TlTe (I4/mcm) by BLYP -> mean atomic volume 40.2 Å³ per atom; vs observed: TlTe (P42/nmc): volume 31.97 Å³/atom (diffraction)
Pd2CoSn4 (C2/m), -3% biaxial strain in the (001) plane by r2SCAN -> mean atomic volume 19.6 Å³ per atom
rorisite (CaFCl) (P4/nmm), biaxial ε_∥ = -2.4%, (001) plane by r2SCAN -> mean atomic volume 17.1 Å³ per atom; vs observed: unstrained CaFCl (P4/nmm): volume 17.23 Å³/atom (diffraction)
Na2ScTiSe4 (P2/m) by r2SCAN -> mean atomic volume 22.1 Å³ per atom
Ta2Nb9 (C2/m), +1.5% uniaxial strain along [001] by PBEsol -> mean atomic volume 17.5 Å³ per atom
Y5CoAu4 (P4/mmm) by PET-OMat-S (machine-learned potential) -> mean atomic volume 22.5 Å³ per atom
B19 TiPd by OFR2 -> mean atomic volume 15.2 Å³ per atom; vs observed: TiPd (Pm-3m): volume 16.08 Å³/atom (diffraction)
Cs2KTiF6 (Fm-3m) by r2SCAN-L -> mean atomic volume 18.7 Å³ per atom; vs observed: volume 18.93 Å³/atom (diffraction)
Mn3Fe2Ni2 (Imm2), at 15 GPa by MEAM (force field) -> mean atomic volume 11.0 Å³ per atom
CdBi2O6 (P-31m), pressurized to 7.5 GPa by r2SCAN -> mean atomic volume 13.3 Å³ per atom; vs observed: CdBi2O6 (P321) at ambient pressure: volume 13.93 Å³/atom (diffraction)
Ba4Rh2AuZn (P-6m2) by r2SCAN -> mean atomic volume 38.3 Å³ per atom
Mn3Co2PtNi2 (Fmm2), biaxial ε_∥ = +1.2%, (001) plane by PBEsol (remark: doubtful) -> mean atomic volume 11.6 Å³ per atom